First-principles data

tetragonal HoAs2O4I in P4/mmm | MACE-MPA-0 (machine-learned potential) | mean atomic volume: 15.1 Å3/atom
CoPd in Pmma, +1.5% biaxial strain in the (001) plane | PBEsol | mean atomic volume: 12.9 Å3/atom
tetragonal Co-Pd-Fe compound Co2PdFe4 in I4mm, under biaxial strain of +0.8% in the (110) plane | PBEsol | mean atomic volume: 11.7 Å3/atom
cubic manganese iron silicide (MnFe2Si) in Fm-3m, under biaxial strain of +3% in the (001) plane | MS-B86bl | mean atomic volume: 10.9 Å3/atom; vs experiment: unstrained MnFe2Si (Fm-3m): volume = 10.92 Å³/atom (diffraction)